r2SCAN predicts that tetragonal KRbH2F4 (I422) (at a pressure of 2 GPa) has a volume strain ε_V of -5.681 %. PET-OMat-S (machine-learned potential) predicts that tetragonal SrBaTi2N4 (P4mm) has a formation energy of -1.36 eV/atom. r2SCAN predicts that orthorhombic KAu2 (Imma) (remark: without LO-TO splitting) has a maximum zone-center phonon frequency (no LO-TO splitting) of 143 1/cm. r2SCAN predicts that cubic TiNb (Pm-3m) has an a of 3.261 Å, a ρ of 6.743 g/cm3 and an avg. NN distance r_NN of 2.824 Å. PET-OMat-S (machine-learned potential) gives trigonal PbSi2CGe2 (P3m1) an arithmetic mean of the Voigt and Reuss shear moduli of 46.15 GPa, a VRH-averaged elastic modulus E of 113.6 GPa, an elastic stiffness c11 of 142.5 GPa, an elastic stiffness c12 of 40.72 GPa, an elastic stiffness c13 of 27.57 GPa and an elastic stiffness c33 of 156.3 GPa. HISS predicts that tetragonal Ti3Zn2Ga (P4/mmm) (-0.75% equibiaxial strain in (001)) has a computed bandgap of 0.00 eV. HSE06 gives Na2GeClBr3 (Immm) a formation energy of -1.19 eV/atom. DD-RSH-CAM gives CrVO4-type indium orthophosphate a computed minimum direct energy gap of 7.171 eV. evGW0@r2SCAN predicts that cubic double perovskite Ba2ScTaO6 has a computed minimum direct energy gap of 5.181 eV. When Ba2ScTaO6 (Fm-3m) is measured, the band gap is 4.66 eV (powder, diffuse reflectance). PBEsol predicts that orthorhombic Al3BP3As (Pmm2) (-0.5% equibiaxial strain in (001)) has a V/N of 18.4 Å^3/atom. PBEsol predicts that trigonal Al3PAs2 (P3m1) (at a pressure of 1.5 GPa) has a min. optical phonon freq. at Γ (imag. as negative) of 63.43 1/cm, a lattice thermal conductivity at 300 K, averaged over x, y and z of 45.75 W/(m·K), a lattice thermal conductivity perpendicular to the c axis at 300 K of 49.65 W/(m·K), a phonon thermal conductivity along the c-axis at 300 K of 37.96 W/(m·K) and a κ_l,avg (300 K, no isotope scattering) of 45.75 W/(m·K). r2SCAN predicts that cubic Y2Cu6B (Fm-3m) has a D(E) averaged from about 0.2 eV below to about 0.2 eV above E_F of 0.659 states/eV per atom. MACE-MPA-0 (machine-learned potential) gives cubic ZrCuAuZn (F-43m) a formation energy of -0.32 eV/atom. LDA gives orthorhombic BaZnOSe (Cmcm) a computed bandgap of 1.61 eV. r2SCAN gives RbMnSe2 (I-4m2) a formation energy of -0.99 eV/atom. HSE06 gives cesium sodium iron chloride double perovskite a min. optical phonon freq. at Γ (imag. as negative) of 48.57 1/cm. HSE06 gives tetragonal TiCoIrSn (I-4m2) a computed bandgap of 0.00 eV. HSE06 predicts that tetragonal SnSiO4 (I-4) has a formation energy of -2.17 eV/atom. HSE06 predicts that tetragonal BiSeO (I4/mmm) has an elastic stiffness c11 of 138.0 GPa, an elastic stiffness c12 of 77.38 GPa, an elastic stiffness c13 of 41.43 GPa, an elastic stiffness c33 of 123.8 GPa and an elastic stiffness c44 of -1.36 GPa. PBEsol predicts that monoclinic Cd3HgF8 (Pm) has a total (electronic + ionic) dielectric constant of 13.4. rev-vdW-DF2 predicts that Li2CaBr4 (C2/m) has a formation energy of -1.97 eV/atom. TPSS gives PbCd2Se3 (Imm2) (remark: doubtful) a harmonic mean of the directional hole effective masses of 0.591 m_e. HSE03 predicts that MgInAlSe2S2 (C2) has a computed bandgap of 2.85 eV. r2SCAN gives tetragonal Ge2SeTe (I-42d) a V/N of 30.3 Å^3/atom. r2SCAN predicts that hexagonal Hf2GaN (P63/mmc) has a V/N of 15.4 Å^3/atom. DD-r2SCANH predicts that wurtzite cadmium(II) selenide (-2.25% uniaxial deformation along [11-20]) has a computed minimum direct energy gap of 1.588 eV. When unstrained CdSe (hexagonal, P63mc) is measured, the band gap is 1.7 eV. r2SCAN+SOC gives orthorhombic Y2ScAlN4 (Pmmm) a formation energy of -1.60 eV/atom. LDA predicts that trigonal Rb2PdC2 (P-3m1) (using the K2PdC2 cell parameters) has a computed bandgap of 1.65 eV. Measurements on Rb2PdC2 (P-3m1) find an optical gap of 2.77 eV (at the absorption edge's inflection point, at an unstated temperature, by diffuse reflectance, on a powder). PBEsol predicts that Pd3PtGe4 (Pm) has a V/N of 15.9 Å^3/atom. PBEsol gives cubic Na2TeBr6 (Fm-3m) a harmonic mean of the directional hole effective masses of 1.292 m_e. PBEsol predicts that CaPtAuIn (R3m) has a V/N of 21.3 Å^3/atom. r2SCAN+SOC gives hexagonal Mg2PdAl (P63/mmc) (remark: doubtful: it includes the strain energy of another functional's geometry) a formation energy of -0.51 eV/atom.